C9H11AlN2 (C2/m): calculated and measured properties

Volume
- calculated, r2SCAN+rVV10: 9.62 Å³/atom
- lab: 9.94 Å³/atom (100 K, diffraction)